Computed values

Experimentally, CuInS2 (I-42d) has a volume of 21.22 Å³/atom (diffraction). Calculations on chalcopyrite CuInS2 [I-42d] with DFT (r2SCAN) yield a mean atomic volume of 21.2 Å^3/atom. Calculations on Pd₄Ag₂ZnHg [Pmmm, no. 47] (3:3 superlattice) with HSE12s yield a mean atomic volume of 16.2 Å^3/atom. With DFT (PBEsol), we obtain for TiGeO₄ [Cmmm, no. 65] (1:1 superlattice) a mean atomic volume of 10.0 Å^3/atom. Calculations on CrFePt₆ [Pmma, no. 51] (2:2 superlattice) with PET-OMat-S (machine-learned potential) yield a mean atomic volume of 14.9 Å^3/atom. With hybrid DFT (HSE06), we obtain for CaRhGeN [P4/nmm, no. 129] a mean atomic volume of 16.5 Å^3/atom. Calculations on WBC [P2/m, no. 10] (1:1 superlattice) with DFT (r2SCAN) yield a mean atomic volume of 9.0 Å^3/atom. When HgTe (F-43m) is measured, the volume is 33.50 Å³/atom (diffraction). With DFT (PBEsol), we obtain for wurtzite mercury telluride a mean atomic volume of 34.6 Å^3/atom. With DFT (r2SCAN), we obtain for BeCu₂SiSe₄ [Amm2, no. 38] a mean atomic volume of 19.8 Å^3/atom. Calculations on chalcopyrite zinc tin phosphide [I-42d, no. 122] with MACE-MPA-0 (machine-learned potential) yield a mean atomic volume of 23.4 Å^3/atom. Calculations on Mn₂Co₄AlGe [P4/mmm, no. 123] (1:1 superlattice) with DFT (r2SCAN) yield a mean atomic volume of 11.5 Å^3/atom. With DFT (PBEsol), we obtain for InAlNAs [P3m1] a mean atomic volume of 18.7 Å^3/atom. Calculations on NbVC₂ [P4/mmm, no. 123] (1:1 superlattice) with hybrid DFT (HSE06) yield a mean atomic volume of 10.0 Å^3/atom. Calculations on Lu₂SbAs [R-3m, no. 166] with PET-MAD-S 1.6 (machine-learned potential) yield a mean atomic volume of 24.9 Å^3/atom. With DFT (r2SCAN), we obtain for LaAlTeSe [Pm, no. 6] (1:1 superlattice) a mean atomic volume of 27.9 Å^3/atom. With DFT (PBEsol), we obtain for AuAlZn [P4/mmm, no. 123] (2:2 superlattice) a mean atomic volume of 18.0 Å^3/atom. With DFT (r2SCAN), we obtain for CrFeIr2 [Pmm2] a mean atomic volume of 12.5 Å^3/atom. With PET-MAD-S 1.6 (machine-learned potential), we obtain for Os₈AlGa [P4/n, no. 85] (2:2 superlattice) a mean atomic volume of 14.0 Å^3/atom. Calculations on KNaIn2As2 [P21/m] (2 + 2 superlattice) with DFT (r2SCAN) yield a mean atomic volume of 29.1 Å^3/atom. Calculations on CsBaSb [P6₃/mmc, no. 194] with hybrid DFT (HSE06) yield a mean atomic volume of 42.5 Å^3/atom. With r2SCAN+D3(BJ), we obtain for CaCu2Sn2 [C2/m] a mean atomic volume of 20.7 Å^3/atom. Calculations on Ca₂Mg₂TaNbN₆ [C2, no. 5] (1:1 superlattice) with PET-MAD-S 1.6 (machine-learned potential) yield a mean atomic volume of 14.0 Å^3/atom. Calculations on Mo2C [P-3m1] with MACE-MPA-0 (machine-learned potential) yield a mean atomic volume of 12.4 Å^3/atom. With EAM (force field), we obtain for PtCu3 [R-3m] a mean atomic volume of 12.3 Å^3/atom. With MS2, we obtain for Cu₂ScAlO₄ [R-3m, no. 166] (1:1 superlattice) a mean atomic volume of 11.4 Å^3/atom. Calculations on Lu₂TaNbO₈ [C2, no. 5] (1:1 superlattice) with SevenNet-l3i5+D3(BJ) (machine-learned potential) yield a mean atomic volume of 11.8 Å^3/atom. Calculations on AgHgAl₂O₄ [P-6m2, no. 187] with DFT (PBEsol) yield a mean atomic volume of 11.6 Å^3/atom. With DFT (r2SCAN), we obtain for PtAuAg₂ [R-3m, no. 166] (4:4 superlattice) a mean atomic volume of 16.7 Å^3/atom. When W2B (I4/mcm) is measured, the volume is 12.26 Å³/atom (diffraction). With r2SCAN+SOC, we obtain for ditungsten boride [I4/mcm, no. 140] a mean atomic volume of 12.3 Å^3/atom. With SevenNet-l3i5 (machine-learned potential), we obtain for CrFeNi₈ [P4/n, no. 85] (2:2 superlattice) a mean atomic volume of 10.9 Å^3/atom. With HISS, we obtain for Pd₃S [Cmcm, no. 63] a mean atomic volume of 15.6 Å^3/atom. Calculations on B₂AsP [P-4m2, no. 115] (2:2 superlattice) with DFT (r2SCAN) yield a mean atomic volume of 12.6 Å^3/atom. Calculations on Ca₂SiGeO₆ [Fm-3m, no. 225] (1:1 superlattice) with SCAN yield a mean atomic volume of 9.7 Å^3/atom.